First-principles data

HSE06 run on Y4Ru3Ni(100) surface (I4/mmm, tetragonal), 9.5 Å film finished: calculated band gap = 0.00 eV
HSE06 run on Rb2CuCl2Br2(001) surface (Cmce, orthorhombic), 7.1 Å film finished: calculated band gap = 2.52 eV [observed: bulk Rb2CuCl2Br2 (Cmce): optical gap 1.88 eV (powder, called the band gap by the source)]
HSE06 run on Ni5Al, (010) film, about 11 Å thick ({110} on the underlying cubic axes) finished: calculated band gap = 0.00 eV
LDA run on IrPt2(10-10) surface (P-3m1, trigonal), 12.0 Å film finished: calculated band gap = 0.00 eV
r2SCAN run on InAu7Ge2 (I4/mmm) finished: calculated band gap = 0.00 eV
HSE06 run on ordered In0.25Ga0.25Al0.5N(010) surface (C2/m, monoclinic), 6.0 Å film finished: calculated band gap = 0.64 eV
HSE06 run on Au3Cu2Zn3 (P-62m, hexagonal) finished: calculated band gap = 0.00 eV
M11 run on Cs2LiAgCl4 (P4mm) finished: calculated band gap = 8.96 eV